With PET-OMat-S (machine-learned potential), we obtain for Hf₆TaC₄N₃ (R3m, No. 160) a formation enthalpy of -1.25 eV per atom.
With PBEsol, we obtain for Ga8PAs6Sb (Pmm2) (-1% biaxial strain in the (001) plane) a hole effective mass m_h* harmonically averaged over directions of 0.067 m₀, an E_strain of 1.779 meV per atom and an average in-plane stress (tensile positive) of -1.158 GPa.
Calculations on ordered Ga₀.₂₅Al₀.₇₅Sb (P4̄m2, No. 115) (at 4 GPa) with LDA yield a theoretical VBM–CBM gap of 0.85 eV.
Calculations on CdHgSTe (P3m1, No. 156) (+0.5% uniaxial deformation along [0001]) with SevenNet-0+D3(BJ) (machine-learned potential) (remark: without LO-TO splitting) yield a top zone-centre optical mode of 247 cm-1.
Calculations on ZrNbHf2Si4 (Pmmm) with PBEsol yield a cell volume per atom of 16.7 A^3/atom.
Calculations on ordered Al₀.₅Ga₀.₅Sb (P3m1, No. 156) with LDA yield a formation enthalpy of -0.14 eV per atom.
With rSCAN, we obtain for Tl3AsSe2S (Cm) a theoretical VBM–CBM gap of 0.95 eV.
Calculations on ZnAl₂SiO₆ (P3̄m1, No. 164) with MACE-MPA-0+D3(BJ) (machine-learned potential) yield a cell volume per atom of 10.2 A^3/atom.
With MACE-MPA-0 (machine-learned potential), we obtain for In4GaP2As3 (R3m) (+1% biaxial strain in the (11-20) plane, other dimensions held) an E_strain of 2.247 meV per atom and an average in-plane stress (tensile positive) of 1.288 GPa.
Calculations on CsKMoF₆ (F4̄3m, No. 216) with PET-OMat-S (machine-learned potential) yield a cell volume per atom of 20.6 A^3/atom.
Calculations on antifluorite Rb₂Se with PBE yield a cell volume per atom of 44.6 A^3/atom. Experimentally, it has a volume of 42.97 Å³/atom (diffraction).
With SCAN, we obtain for Ni₂P₂S₃Se₃ (R3, No. 146) a total magnetic moment per atom of 0.00 μB/atom.
Calculations on MgSiO₃ (C2/m, No. 12) with r2SCAN+D3(BJ)-ATM yield a lowest zone-centre optic mode frequency (negative when imaginary) of 156.4 cm-1.
Calculations on TiTaVSi₆ (P2, No. 3) with PET-MAD-S 1.6 (machine-learned potential) yield a B_0 of 158 GPa.
With PET-MAD-S 1.6 (machine-learned potential), we obtain for B1 ZrN (-1.5% biaxial strain parallel to (001)) (remark: without LO-TO splitting) a top zone-centre optical mode of 512 cm-1.
Calculations on NiPd (P63/mmc) with PBEsol yield a total magnetic moment per atom of 0.52 μB/atom.
Calculations on ordered In₀.₅Ga₁.₅O₃ (Cm, No. 8) (-3% uniaxial deformation along [001]) with PBE yield a cell volume per atom of 11.7 A^3/atom.
With MACE-MPA-0 (machine-learned potential), we obtain for ScZnAlO₄ (R3m, No. 160) a lowest zone-centre optic mode frequency (negative when imaginary) of 104.4 cm-1.
Calculations on As₃Sb (Pm, No. 6) (+1.6% uniaxial deformation along [001]) with PET-OMat-S (machine-learned potential) yield a cell volume per atom of 25.1 A^3/atom.
With SevenNet-l3i5 (machine-learned potential), we obtain for TiTaNbC₃ (I4mm, No. 107) (remark: without LO-TO splitting) a top zone-centre optical mode of 720 cm-1.
With GFN1-xTB (tight binding), we obtain for TiO₂ (P3₂21, No. 154) (+2.4% biaxial strain parallel to (0001)) a cell volume per atom of 17.3 A^3/atom. Measurements on unstrained TiO2 (P42/mnm) find a volume of 10.39 Å³/atom (diffraction).
Calculations on GeSiCSn (Pmn2₁, No. 31) with PBEsol+D3(BJ) yield a cell volume per atom of 17.8 A^3/atom.
With PBEsol, we obtain for CsCl-type SiRu (Pm-3m) (-1.6% biaxial strain in the (001) plane) a theoretical VBM–CBM gap of 0.00 eV. Experiment gives unstrained SiRu (P213) a band gap of 0.26 eV (electrical transport).
With r2SCAN, we obtain for KLaNb₂O₆ (P4/mmm, No. 123) a density of states N(E) averaged over approximately E_F ± 0.2 eV of 0.277 states/eV per atom.